Calculated properties

Q: What does PBE give for BeZnSeTe [P3m1] (-0.75% biaxial strain in the (0001) plane)?
A: The static permittivity is 9.

Q: What does MACE-MPA-0 (machine-learned potential) give for Ca2TiSnO6 [Pmm2]?
A: The volume is 13 Å³/atom.

Task: estimate the LDA result for manganese antimonide [P6₃/mmc].
Answer: density of states within about 0.2 eV of the Fermi level 0.913 states/eV per atom, spin polarisation near the Fermi level -33.05 % and largest spin moment on one atom 2.779 μB
Measurements on it find an ordered moment of 3.3 μB (powder, for Mn, 293 K, form factor extrapolated to H = 0, neutron diffraction).

Task: estimate the GW (G0W0@PBEsol) result for TaSbO₅ [Pm].
Answer: theoretical smallest direct gap 3.352 eV

Q: What does PBE give for NbVN₂ [P4/mmm]?
A: The density is 7.163 g/cm³, the mean distance to the nearest neighbour is 2.143 Å, the lattice constant a is 3.049 Å, the lattice constant c is 4.286 Å and the mean distance from the V site to its 6 nearest neighbours is 2.152 Å.

Task: estimate the PBE result for SnPbCsF₅ [Fmmm].
Answer: energy of formation -2.4 eV/atom

Q: What does r²SCAN+D3(BJ) give for Bi₂SeTe₂ [Cm]?
A: The volume is 33 Å³/atom.

Task: estimate the PBEsol result for HfVSiN [R3m].
Answer: density of states within about 0.2 eV of the Fermi level 0.639 states/eV per atom and mean Fermi velocity 3.310 10⁵ m/s

Task: estimate the MACE-MPA-0 (machine-learned potential) result for MoZrS₂ [Pmm2].
Answer: energy of formation -0.9 eV/atom

Task: estimate the PET-OMat-S (machine-learned potential) result for γ′-Fe4C [Pm-3m].
Answer: lowest optical phonon at the zone centre (negative if imaginary) 138.6 cm⁻¹

Task: estimate the LDA result for a 2D sheet of SbNbC₂ (+2.4% uniaxial strain in its plane, at right angles to a shortest lattice vector).
Answer: hole mass (harmonic mean over directions) 0.672 m_e

Q: What does LDA give for RbNaO [P4/nmm]?
A: The energy of formation is -1.1 eV/atom.

Task: estimate the PBEsol result for TiSi₃O₈ [Cmmm] (-1.6% biaxial strain in the (100) plane).
Answer: hole mass (harmonic mean over directions) 1.489 m_e, energy relative to the unstrained cell 10.01 meV/atom and mean in-plane stress, positive in tension -11.70 GPa

Q: What does r²SCAN give for VHfSi₄ [Amm2] (remark: doubtful: it includes the strain energy of another functional's geometry)?
A: The energy of formation is -0.4 eV/atom.

Q: What does PBEsol give for V₄AgLuO₁₂ [P1̄]?
A: The energy of formation is -2.4 eV/atom.

Task: estimate the GW (G0W0@PBE) result for zinc-blende CdSe [F-43m] (+1.5% biaxial strain in the (111) plane).
Answer: theoretical smallest direct gap 1.130 eV
Experiment gives unstrained CdSe (zincblende, F-43m) a band gap of 1.7 eV (300 K).

Q: What does LDA give for Co2Al5 [C2/m] (+1.6% biaxial strain in the (100) plane)?
A: The volume is 13 Å³/atom.
Experiment gives unstrained Co2Al5 (P63/mmc) a volume of 13.67 Å³/atom (diffraction).

Task: estimate the revPBE result for Cu₃Fe [P4/mmm].
Answer: theoretical band gap 0.0 eV

Q: What does RPBE give for antiperovskite InCo₃N?
A: The volume is 12 Å³/atom.

Q: What does PBE give for LaSi2NbO8 [I-4m2] (remark: doubtful)?
A: The hole mass (harmonic mean over directions) is 1.309 m_e.

Q: What does PBE give for AlIn₂P₂As [P3m1] (remark: without LO-TO splitting)?
A: The top optical phonon is 363 cm-1.

Task: estimate the PBE result for InCuAg [P3m1] (on the lattice of NiCuIn).
Answer: mean distance to the nearest neighbour 2.579 Å and mean distance from the Ag site to its 11 nearest neighbours 2.777 Å

Q: What does PBE give for titania [Pnma] (+2% biaxial strain in the (010) plane)?
A: The volume is 17 Å³/atom.
In the lab, unstrained TiO2 (P42/mnm) shows a volume of 10.40 Å³/atom (diffraction).

Task: estimate the rev-vdW-DF2 result for PbZnO₂ [P4mm] (-2% uniaxial strain along [100]).
Answer: volume 16 Å³/atom

Task: estimate the EAM (force field) result for FeCoNi2 [Pmma].
Answer: volume 11 Å³/atom

Q: What does PBEsol give for TiHfMg₄O₈ [P222₁] (+1.6% biaxial strain in the (001) plane)?
A: The energy relative to the unstrained cell is 3.235 meV/atom and the mean in-plane stress, positive in tension is 3.035 GPa.

Q: What does HSE06@PBE give for CaSnPbCl6 [P312] (-1.2% biaxial strain in the (0001) plane)?
A: The theoretical smallest direct gap is 3.818 eV.

Q: What does PBE+U give for CoCaRb₂F₆ [P4/mmm]?
A: The lattice constant a is 6.067 Å and the lattice constant c is 4.442 Å.

Task: estimate the SevenNet-0 (machine-learned potential) result for beta-Si3N4 [P63/m] (+1% uniaxial strain along [0001]).
Answer: energy relative to the unstrained cell 1.378 meV/atom and uniaxial stress, positive in tension 4.154 GPa

Task: estimate the LDA result for ZrTiO4 [P2/c].
Answer: volume 12 Å³/atom

Task: estimate the Vashishta (force field) result for indium(III) phosphide (-2% biaxial strain in the (001) plane).
Answer: volume 25 Å³/atom
Experiment gives unstrained InP (F-43m) a volume of 25.03 Å³/atom (diffraction).

Task: estimate the LDA result for HfPt2Se6 [P-3m1] (+1% uniaxial strain along [1-100]).
Answer: theoretical band gap 0.0 eV